According to DFT-PBEsol, Al3BSb4 [Pmm2] has a volume per atom of 25 A^3/atom.

At the SevenNet-l3i5 (machine-learned potential) level, NiPdSi2 [P21/m] shows a lowest zone-centre optic mode frequency (negative when imaginary) of 93.45 cm^-1.

According to DFT-r2SCAN, 1T-PtSe2 [P-3m1] (+0.8% biaxial strain in the (0001) plane) has a density of states N(E) averaged over approximately E_F ± 0.2 eV of 0.199 states/eV per atom and a mean carrier speed at the Fermi energy of 4.723 10⁵ m/s.

At the MACE-MPA-0 (machine-learned potential) level, Mg2SeTe3Zn2 [Pm] ((001) plane strained biaxially by +1%) shows a strain energy E_s of 1.490 meV/atom and an average of the two in-plane principal stresses (tension taken as positive) of 0.773 GPa.

At the PBE+U level, HfO8Si2Sn [Immm] shows an average electron effective mass of 0.35 m₀.

At the PBE0 level, Al2GaSb3 [I-4m2] (uniaxially strained by +1% along [001]) shows a calculated E_g of 2.1 eV.

At the mBJ level, LuO8Ta2Y [P2] shows a calculated E_g of 5.4 eV.

At the DFT (LDA) level, BrFeInP [P4mm] (keeping the InScPBr lattice) shows a magnetic moment per atom of 0.8 μB/atom.

At the PBE+U level, Na5MnF8 [C2/m] shows a magnetic moment per atom of 0.0 μB/atom.

According to DFT-PBEsol, CoFeNi6 [R-3m] has a ρ of 9.142 g/cc, an average nearest-neighbor distance ⟨d_NN⟩ of 2.391 Å, an a-axis length of 3.914 Å, a length of lattice vector c of 19.17 Å and an average of the 8 shortest interatomic distances from the Fe site of 2.397 Å.

According to PET-OMat-S (machine-learned potential), NiRu3Al3 [Cm] has a formation energy from the elements of -0.4 eV atom⁻¹.

At the rev-vdW-DF2 level, SnGe3Te4 [Pm] shows a volume per atom of 29 A^3/atom.

According to DFT-PBEsol, Cd2N2Zn [I4/mmm] (uniaxially strained by -1.5% along [110]) has an a-axis length of 3.369 Å, a length of lattice vector c of 12.71 Å, a ρ of 7.325 g/cc, an average nearest-neighbor distance ⟨d_NN⟩ of 2.050 Å, a minimum first-shell coordination distance d_min of Zn of 1.839 Å and a distance from Zn to its farthest first-shell neighbor of 1.839 Å.

According to DFT-r2SCAN, AlN (aluminum nitride) [P-6m2] has a volume per atom of 9 A^3/atom. In the lab, AlN (P63mc) shows a volume of 10.43 Å³/atom (diffraction).

According to SevenNet-l3i5 (machine-learned potential), Ni2GeSi [Pmc21] (remark: without LO-TO splitting) has a top zone-centre optical mode of 347 cm^-1.

According to PBE+D3(BJ), Hf2SSeTe2 [P3m1] has a formation energy from the elements of -1.2 eV atom⁻¹.

At the DFT-PBEsol level, C6MoNbW4 [P-6m2] shows an a-axis length of 2.915 Å, a length of lattice vector c of 16.99 Å, a ρ of 13.23 g/cc and an average nearest-neighbor distance ⟨d_NN⟩ of 2.186 Å.

At the DFT-PBE level, BaHfS3 (barium hafnium sulfide) [P63/mmc] shows a formation energy from the elements of -1.8 eV atom⁻¹.

According to DFT-PBEsol, ordered In0.5Al0.5N [P3m1] ((10-10) plane strained biaxially by +1%) has a volume per atom of 13 A^3/atom.

At the DFT-PBE level, Al2CoRu [P4/mmm] (remark: without LO-TO splitting) shows a top zone-centre optical mode of 376 cm^-1.

At the PW91 level, CoIr2RuSi8 [P2/m] shows a calculated E_g of 0.0 eV.

At the GLLB-SC level, ordered Cd0.5Zn0.5S [Cm] shows a calculated E_g of 2.9 eV.

At the MACE-MPA-0 (machine-learned potential) level, delafossite CuTaN2 [R-3m] (+1.2% biaxial strain in the (0001) plane) shows a strain energy E_s of 4.856 meV/atom and an average of the two in-plane principal stresses (tension taken as positive) of 4.990 GPa.

According to DFT-r2SCAN, rock-salt zirconium nitride ((001) plane strained biaxially by +1.5%) has a density of states N(E) averaged over approximately E_F ± 0.2 eV of 0.331 states/eV per atom, a mean carrier speed at the Fermi energy of 10.18 10⁵ m/s, a strain energy E_s of 9.562 meV/atom and an average of the two in-plane principal stresses (tension taken as positive) of 8.502 GPa.

At the PBE+D3(BJ) level, SSeW [P-6m2] ((0001) plane strained biaxially by -1.6%) shows a volume per atom of 18 A^3/atom.

At the DFT-PBE level, Cr6DyGe6 [P6/mmm] shows an a-axis length of 5.106 Å and a length of lattice vector c of 8.316 Å. In the lab, it shows a = 5.164, c = 8.277 Å (polycrystal, powder X-ray diffraction).

At the PBE+D3(BJ) level, Ga2Sb2SeTe5 [Cm] shows an average of the 6 shortest interatomic distances from the Ga site of 2.899 Å.

According to GLLB-SC, HfCl4 [P2/c] (+1% uniaxial strain along [001]) has a calculated E_g of 6.2 eV.

At the SevenNet-l3i5 (machine-learned potential) level, BaO6PbZr2 [P4/mmm] shows a VRH shear modulus G of 76.61 GPa, a Hill-averaged Young's modulus of 196.2 GPa, an elastic modulus C11 of 283.7 GPa, an elastic modulus C12 of 83.44 GPa, an elastic modulus C13 of 79.76 GPa and an elastic modulus C33 of 289.6 GPa.

At the DFT-PBE level, Co8MoNbTa2 [P3m1] shows a density of states N(E) averaged over approximately E_F ± 0.4 eV of 1.480 states/eV per atom, a spin polarisation in the vicinity of the Fermi level of -11.66 % and a highest spin magnetic moment among all atomic sites of 1.129 μB.

According to GLLB-SC, Bi3GeSbTe7 [P3m1] ((0001) plane strained biaxially by +2.4%) has a calculated minimum direct energy gap of 0.674 eV.

According to DFT-r2SCAN, Co7Mo3Ti3 [R3m] ((11-20) plane strained biaxially by +0.75%) has an a-axis length of 4.722 Å, a length of lattice vector c of 25.59 Å, a ρ of 8.562 g/cc, an average nearest-neighbor distance ⟨d_NN⟩ of 2.462 Å, a minimum first-shell coordination distance d_min of Ti of 2.544 Å and a distance from Ti to its farthest first-shell neighbor of 2.889 Å.